Computed values

Experimentally, Sb2Te3 (R-3m) has a volume of 31.97 Å³/atom (302 K, diffraction). B1WC predicts that Sb2Te3 (space group R-3c) has an atomic volume of 34 Å^3/atom.
r2SCAN+SOC gives C4Cr4Mo2NbZr (space group I4mm) an atomic volume of 12 Å^3/atom.
In experiments on C7H3F2N (P21/m) at ambient pressure, the volume is 11.80 Å³/atom (172 K, diffraction). PET-OMAD-S+D3(BJ) (machine-learned potential) predicts that C7H3F2N (space group P21/m) (at 3 GPa) has an atomic volume of 9 Å^3/atom.
DFT-PBEsol gives Ga2Lu9Zn (space group Cmmm) an atomic volume of 24 Å^3/atom.
r2SCAN+SOC gives N4YZr3 (space group P63/mmc) an atomic volume of 13 Å^3/atom.
vdW-DF-C09 predicts that SrY2F8 (space group P4/mmm) has an atomic volume of 15 Å^3/atom.
r2SCAN+D4 gives C4H9NS3 (space group P212121) an atomic volume of 12 Å^3/atom.
Experiment gives ZnGeP2 (I-42d) a volume of 20.05 Å³/atom (diffraction). DFT-r2SCAN predicts that zinc germanium phosphide (space group Pmm2) has an atomic volume of 20 Å^3/atom.
DFT-PBEsol predicts that C5MoSi2Ti2 (space group P3m1) (P3m1 order with 25% unlike pairs) has an atomic volume of 12 Å^3/atom.
PET-MAD-S 1.6 (machine-learned potential) predicts that Pb4HgS5 (space group R-3m) has an atomic volume of 26 Å^3/atom.
DFT-PBEsol gives ordered CdAl1.5Ga0.5Te4 (space group C2) an atomic volume of 32 Å^3/atom.
DFT-r2SCAN gives PbHgSSe (space group P2/m) an atomic volume of 25 Å^3/atom.
SevenNet-0 (machine-learned potential) predicts that InMoW2Se3 (space group P21/m) has an atomic volume of 22 Å^3/atom.
DFT-PBEsol predicts that YbScRh2Te2 (space group P-4m2) (-1% biaxial strain in the (001) plane) has an atomic volume of 21 Å^3/atom.
PET-MAD-S 1.6 (machine-learned potential) predicts that C4Ge2Pb3Sn3 (space group Pmm2) (-3% uniaxial strain along [100]) has an atomic volume of 21 Å^3/atom.
MS0 gives Ba2BiInO6 (space group P4/mmm) (P4/mmm order with 67% unlike pairs) an atomic volume of 15 Å^3/atom.